Computed values

| formula | symmetry | system | theory | remark | result | lab value |
|---|---|---|---|---|---|---|
| monoclinic Li2In2GeSe6 | No. 9 | - | HSE | - | unit-cell parameter a 12.891 Å; b 7.561 Å; lattice constant c 12.803 Å; β 109.60 degrees | a = 12.723, b = 7.453, c = 12.67 Å (single crystal, 296 K, single-crystal diffraction, on the paper's own axes) |
| cubic HoIr | No. 221 | - | PBE+D3 | 4f moments left out | total magnetic moment per atom 0.00 μB/atom | - |
| rutile MgF2 | No. 136 | - | r2SCAN+D4 | without LO-TO splitting | highest Γ-point phonon frequency 522 1/cm | highest zone-centre phonon = 511.2 cm⁻¹ (rutile, single crystal, 300 K, Raman spectroscopy) |
| beta-Na2S2 | - | - | HSE | - | theoretical minimum direct band gap 2.39 eV | - |
| CsCl-type CsBr | Pm-3m | - | revPBE | of the electrons alone, at long wavelengths | n 1.65; Δn 0.000 | refractive index = 1.6974 (cubic, single crystal, at 589 nm, 298 K) |
| tausonite (SrTiO3) | - | - | GGA-PBEsol | - | volume 11.8 Å3/atom | volume = 11.85 Å³/atom (diffraction) |
| 2H-MoSe2 | - | - | revTPSS | - | volume 20.9 Å3/atom | - |
| 1T-GeI2 | - | on the r2SCAN+rVV10 structure | HSE06 with spin-orbit coupling | - | theoretical band gap 2.43 eV | band gap = 2.59 eV (optical measurement) |
| monoclinic In6S7 | No. 11 | - | GGA-PBE | - | volume 24.1 Å3/atom | volume = 22.86 Å³/atom (diffraction) |
| melilite-type Sr2CdGe2OS6 | - | - | HSE | - | volume 24.4 Å3/atom | - |
| tetragonal LaCoGe3 | No. 107 | - | PBE0 | - | spin moment per Co atom 0.00 μ_B | - |
| rock-salt CrN | Fm-3m | - | LAK | - | volume 9.2 Å3/atom | volume = 8.92 Å³/atom (diffraction) |
| 1T-TiS2 | P-3m1 | - | BEEF-vdW | - | volume 21.2 Å3/atom | volume = 18.96 Å³/atom (diffraction) |
| In4Te3 | Pnnm | - | rev-vdW-DF2 | - | unit-cell parameter a 12.896 Å; b 15.715 Å; lattice constant c 4.501 Å | a = 12.749 Å (single crystal, single-crystal X-ray diffraction, on the paper's own axes) |
| triclinic K2B4O7 | No. 2 | - | vdW-DF2 | - | unit-cell parameter a 6.574 Å; b 9.735 Å; lattice constant c 10.546 Å; α 89.27 degrees; β 77.40 degrees; unit-cell parameter γ 78.97 degrees | - |
| AlB2-type UB2 | - | - | optB88-vdW | - | spin moment per U atom 0.00 μ_B | - |